DFT results

| compound | space group | system | experimental value | method | result |
|---|---|---|---|---|---|
| manganese palladium platinum oxide (MnPd2PtO6) | Cmmm, No. 65 | - | - | DFT (r2SCAN) | unit cell dimension a 7.130 Å; b lattice parameter 9.926 Å; lattice parameter c 3.174 Å; crystallographic density Dx 8.262 g/cm³; mean nearest-neighbour (NN) spacing 2.006 Å |
| magnesium mercury zinc sulfide (MgHg2ZnS4) | P3m1, No. 156 | - | - | DFT (r2SCAN) | unit cell dimension a 4.041 Å; lattice parameter c 13.30 Å; crystallographic density Dx 5.465 g/cm³; mean nearest-neighbour (NN) spacing 2.452 Å |
| zirconium titanium nickel silicide (ZrTi2Ni3Si3) | P3m1, No. 156 | (0001)-plane biaxial strain: +1.5% | - | DFT (r2SCAN) | unit cell dimension a 4.033 Å; lattice parameter c 9.692 Å; crystallographic density Dx 5.440 g/cm³; mean nearest-neighbour (NN) spacing 2.389 Å; shortest Zr nearest-neighbour distance 2.492 Å; maximum first-shell bond length around zirconium 2.521 Å |
| strontium lead sulfide (SrPbS2) | R-3m, No. 166 | - | - | hybrid DFT (HSE06) | unit cell dimension a 4.248 Å; lattice parameter c 20.87 Å; crystallographic density Dx 5.481 g/cm³; mean nearest-neighbour (NN) spacing 3.004 Å |
| ZrGa2Al3 | P-4m2 | - | - | DFT (r2SCAN) | unit cell dimension a 4.036 Å; lattice parameter c 6.644 Å; crystallographic density Dx 4.782 g/cm³; mean nearest-neighbour (NN) spacing 2.626 Å; average distance from Zr to its 12 nearest neighbors 2.876 Å |
| zirconium bromide (ZrBr4) | P2/c, No. 13 | - | ZrBr4 (phase not stated): density 3.98 g/cm³ (cubic) | HSE06+D3 | unit cell dimension a 6.887 Å; b lattice parameter 8.063 Å; lattice parameter c 6.617 Å; crystallographic density Dx 3.909 g/cm³; mean nearest-neighbour (NN) spacing 2.543 Å; ∠(a, c) of the conventional cell 108.2 deg |
| silver gold chloride (AgAuCl4) | C2/c, No. 15 | - | b = 4.101 Å (on the paper's own axes) | r²SCAN+D3(BJ) | unit cell dimension a 12.43 Å; b lattice parameter 4.068 Å; lattice parameter c 13.06 Å; crystallographic density Dx 5.093 g/cm³; mean nearest-neighbour (NN) spacing 2.371 Å; ∠(a, c) of the conventional cell 118.1 deg |
| K3Ta2BiO9 | P-3m1 | - | - | hybrid DFT (HSE06) | unit cell dimension a 5.703 Å; lattice parameter c 6.990 Å; crystallographic density Dx 7.020 g/cm³; mean nearest-neighbour (NN) spacing 2.162 Å; shortest O nearest-neighbour distance 1.978 Å; maximum first-shell bond length around oxygen 2.075 Å |
| WMo2Cr | Imm2 | - | - | DFT (r2SCAN) | unit cell dimension a 4.361 Å; b lattice parameter 4.366 Å; lattice parameter c 6.173 Å; crystallographic density Dx 12.09 g/cm³; mean nearest-neighbour (NN) spacing 2.671 Å; average distance from Cr to its 8 nearest neighbors 2.672 Å |
| antiperovskite K3OI | - | - | a = 5.283 Å (diffraction) | hybrid DFT (HSE06) | unit cell dimension a 5.323 Å; crystallographic density Dx 2.864 g/cm³; mean nearest-neighbour (NN) spacing 2.882 Å; average distance from K to its 2 nearest neighbors 2.662 Å |
| MoCuAl4 | P4/mmm | - | - | DFT (r2SCAN) | unit cell dimension a 3.953 Å; lattice parameter c 6.535 Å; crystallographic density Dx 4.349 g/cm³; mean nearest-neighbour (NN) spacing 2.514 Å |
| Ga4NPAs2 | Pm | - | - | DFT (r2SCAN) | unit cell dimension a 6.165 Å; b lattice parameter 3.757 Å; lattice parameter c 6.518 Å; crystallographic density Dx 5.210 g/cm³; mean nearest-neighbour (NN) spacing 2.189 Å; ∠(a, c) of the conventional cell 90.38 deg |
| AgCNS | R3m, No. 160 | ε_[1-100] = +1%, uniaxial | unstrained AgCNS (C2/c): density 3.746 g/cm³ | DFT (r2SCAN) | unit cell dimension a 4.273 Å; lattice parameter c 17.41 Å; crystallographic density Dx 3.029 g/cm³; mean nearest-neighbour (NN) spacing 1.545 Å; shortest S nearest-neighbour distance 1.656 Å; maximum first-shell bond length around sulfur 1.656 Å |
| chromium gallium sulfide (CrGa2S4) | P-3m1, No. 164 | (0001)-plane biaxial strain: -1.5% | unstrained CrGa2S4 (spinel, Fd-3m): density 4.31 g/cm³ (X-ray density) | r²SCAN+rVV10 | unit cell dimension a 3.611 Å; lattice parameter c 12.26 Å; crystallographic density Dx 3.833 g/cm³; mean nearest-neighbour (NN) spacing 2.289 Å; shortest Cr nearest-neighbour distance 2.462 Å; maximum first-shell bond length around chromium 2.462 Å |
| lead iron iodide (PbFe2I6) | C2/m, No. 12 | - | - | r²SCAN+rVV10 | unit cell dimension a 17.75 Å; b lattice parameter 4.205 Å; lattice parameter c 8.796 Å; crystallographic density Dx 5.594 g/cm³; mean nearest-neighbour (NN) spacing 2.858 Å; ∠(a, c) of the conventional cell 102.4 deg |
| L10 NiFe | P4/mmm, No. 123 | - | a = 2.533, c = 3.582 Å (tetrataenite, X-ray diffraction); NiFe (tetrataenite, P4/mmm): density 8.28 g/cm³ | DFT (r2SCAN) | unit cell dimension a 2.516 Å; lattice parameter c 3.527 Å; crystallographic density Dx 8.516 g/cm³; mean nearest-neighbour (NN) spacing 2.505 Å; shortest Fe nearest-neighbour distance 2.505 Å; maximum first-shell bond length around iron 2.516 Å |
| SrSnO3 | C2/m | - | SrSnO3 (orthorhombic, Pnma): density 6.56 g/cm³ (powder, X-ray density) | hybrid DFT (HSE06) | unit cell dimension a 11.33 Å; b lattice parameter 3.913 Å; lattice parameter c 6.740 Å; crystallographic density Dx 5.687 g/cm³; mean nearest-neighbour (NN) spacing 2.103 Å; ∠(a, c) of the conventional cell 96.47 deg |
| delta′-NbN | P6_3/mmc, No. 194 | ε_[0001] = +0.8%, uniaxial | unstrained NbN (cubic, Fm-3m): density 8.36 g/cm³ (theoretical density); unstrained NbN (δ', hexagonal, P63/mmc): a = 2.965, c = 5.535 Å | DFT (r2SCAN) | unit cell dimension a 2.965 Å; lattice parameter c 5.628 Å; crystallographic density Dx 8.288 g/cm³; mean nearest-neighbour (NN) spacing 2.216 Å; shortest N nearest-neighbour distance 2.216 Å; maximum first-shell bond length around nitrogen 2.216 Å |
| intermetallic NbMo4Pt2Cu | P-4m2, No. 115 | - | - | DFT (r2SCAN) | unit cell dimension a 4.943 Å; lattice parameter c 5.031 Å; crystallographic density Dx 12.57 g/cm³; mean nearest-neighbour (NN) spacing 2.524 Å |
| Ca4TeSeF4 | Cmmm, No. 65 | (001)-plane biaxial strain: +3% | - | hybrid DFT (HSE06) | unit cell dimension a 5.657 Å; b lattice parameter 12.79 Å; lattice parameter c 5.368 Å; crystallographic density Dx 3.788 g/cm³; mean nearest-neighbour (NN) spacing 2.539 Å; shortest F nearest-neighbour distance 2.352 Å |
| Ru2RhNiAl4 | Pmm2 | -3% uniaxial strain along [100] | - | DFT (r2SCAN) | unit cell dimension a 2.919 Å; b lattice parameter 4.170 Å; lattice parameter c 8.362 Å; crystallographic density Dx 7.695 g/cm³; mean nearest-neighbour (NN) spacing 2.512 Å; shortest Rh nearest-neighbour distance 2.498 Å |
| intermetallic Zr5Ru3 | P4/mmm, No. 123 | - | - | DFT (r2SCAN) | unit cell dimension a 3.279 Å; lattice parameter c 13.83 Å; crystallographic density Dx 8.476 g/cm³; mean nearest-neighbour (NN) spacing 2.827 Å; shortest Zr nearest-neighbour distance 2.824 Å; maximum first-shell bond length around zirconium 3.687 Å |
| InGaAlVAs4 | Pm, No. 6 | - | - | DFT (r2SCAN) | unit cell dimension a 7.029 Å; b lattice parameter 4.102 Å; lattice parameter c 7.134 Å; crystallographic density Dx 4.791 g/cm³; mean nearest-neighbour (NN) spacing 2.481 Å; ∠(a, c) of the conventional cell 108.7 deg |
| MnBeZn2O4 | I-42m | -2.4% uniaxial strain along [110] | - | hybrid DFT (HSE06) | unit cell dimension a 4.430 Å; lattice parameter c 8.637 Å; crystallographic density Dx 5.070 g/cm³; mean nearest-neighbour (NN) spacing 1.786 Å; shortest Zn nearest-neighbour distance 1.971 Å; maximum first-shell bond length around zinc 1.971 Å |